Computed values

Ac2TiMoO6 (actinium titanium molybdenum oxide) [P2_1/c, no. 14] was studied in r²SCAN+U, where its shear modulus equals 48 GPa and its Young's modulus equals 130 GPa.
Within HSE06, As4TeSe5 [P1] is found to have a calculated band gap of 1.30 eV. Measurements on As2Se2.5Te0.5 (alloy, amorphous) find an optical gap of 1.13 eV (298 K, photon energy where absorption coefficient is about 8 cm-1, optical transmission).
RbCrCl3 (rubidium chromium chloride) [Pm-3m, no. 221] was studied in r²SCAN+U+rVV10, where its density equals 3.34 g/cm³, its energy above competing phases equals -8 meV/atom and its states at Fermi level equals 0.17 per eV per atom.
CoNiPd2Sn4 intermetallic [P2/m, no. 10] was studied in r2SCAN, where its volume equals 18.6 Å³/atom.
ZnMn2O3 (zinc manganese oxide) [I-4m2, no. 119] was studied in r2SCAN, where its volume equals 12.5 Å³/atom.
Within r2SCAN, rhodium(III) oxide hydroxide [Pmn2_1, no. 31] is found to have an energy above competing phases of -70 meV/atom.
Eu2OsH6 [Fm-3m] was studied in r2SCAN, where its largest atomic moment equals 6.77 μB, its magnetisation equals 1.55 T and its lead of parallel spins over the best other order equals 15 meV per magnetic atom.
B2LiO6U [R-3, no. 148] was studied in r2SCAN (remark: the magnetic order is undecided), where its net moment equals 0.10 μB/atom.
EuCoGe3 [I4mm] was studied in PBE, where its energy of formation equals -0.51 eV/atom.
Within r2SCAN, LaRh3CuP (lanthanum rhodium copper phosphide) [P-6m2, no. 187] is found to have a net moment of 0.00 μB/atom.
Within r2SCAN, Rb3Np4O13 (rubidium neptunium oxide) [Cmcm, no. 63] is found to have a volume of 15.6 Å³/atom.
Within r²SCAN+D4, AtAuS2 [C2/m, no. 12] is found to have an energy of formation of 0.01 eV/atom.
BO3Sb [P2_1/c, no. 14] was studied in r2SCAN, where its energy of formation equals -1.95 eV/atom.
Within r2SCAN, Ce2Ni2In intermetallic [P4/mbm, no. 127] is found to have a net moment of 0.00 μB/atom.
Bi2BrDyO4 [P4/mmm, no. 123] was studied in PBE, where its volume equals 17.9 Å³/atom. Experimentally, it has a volume of 17.17 Å³/atom (diffraction).
LiCl·6H2O [C2, no. 5] was studied in r2SCAN, where its energy of formation equals -1.12 eV/atom.
LaPdSi3 (lanthanum palladium silicide) [I4mm, no. 107] was studied in r²SCAN+rVV10, where its density equals 6.00 g/cm³, its energy above competing phases equals -3 meV/atom, its cohesive energy equals 5.37 eV/atom and its states at Fermi level equals 0.25 per eV per atom.
Within r²SCAN+U, Ba2CuUO6 (barium copper uranium oxide) [I4/mmm, no. 139] is found to have a density of 7.51 g/cm³ and an energy above competing phases of 23 meV/atom.
Li9Sn2Si (lithium tin silicide) [P3m1, no. 156] was studied in r2SCAN, where its net moment equals 0.00 μB/atom.
Within r²SCAN+D4, (HClO)(Cl2O) [P21] is found to have a volume of 21.7 Å³/atom.
ClIrTe [P3m1, no. 156] was studied in r2SCAN, where its volume equals 25.4 Å³/atom.
Li2PdCl4 (lithium palladium chloride) [C2/m, no. 12] was studied in HSE06, where its calculated least direct gap equals 2.74 eV.
RbBaCrF5 (rubidium barium chromium fluoride) [I4/mmm, no. 139] was studied in r²SCAN+U+rVV10, where its energy of formation equals -3.31 eV/atom.
TiTc2O6 [P-31m] (no spin) was studied in r²SCAN+U, where its calculated band gap equals 0.00 eV.
Ni2BeSi2 (nickel beryllium silicide) [P3m1, no. 156] was studied in r2SCAN, where its energy of formation equals -0.42 eV/atom.
CsCl-type RhIn [Pm-3m] was studied in r2SCAN, where its density equals 10.99 g/cm³, its energy above competing phases equals -46 meV/atom, its cohesive energy equals 4.44 eV/atom and its states at Fermi level equals 0.64 per eV per atom.
CaSb2O6 [P63/mcm] was studied in r2SCAN, where its net moment equals 0.00 μB/atom.
Within r2SCAN, Li2Cu7S6 [P3m1] is found to have a density of 4.67 g/cm³, an energy above competing phases of 56 meV/atom, a cohesive energy of 3.67 eV/atom and a states at Fermi level of 0.48 per eV per atom.
V8O9 (vanadium oxide) [P-1, no. 2] was studied in r²SCAN+U, where its density equals 5.28 g/cm³ and its energy above competing phases equals 5 meV/atom.
Within HSE06, BiFS [P6_3/mmc, no. 194] is found to have a calculated band gap of 1.92 eV.
Within r2SCAN, AgPt2O5 (silver platinum oxide) [C2/c, no. 15] is found to have a net moment of 0.00 μB/atom.
Within r2SCAN, Fe4Pt9Au3 intermetallic [Pm-3m, no. 221] is found to have an energy of formation of -0.20 eV/atom.